{"compound": "3R-TaS2", "space_group": "R3m", "system": "-1% biaxial strain in the (0001) plane", "experiment": "unstrained TaS2 (Fmm2): volume = 35.06 Å³/atom (diffraction)", "method": "LDA", "volume [Å³/atom]": 17.7}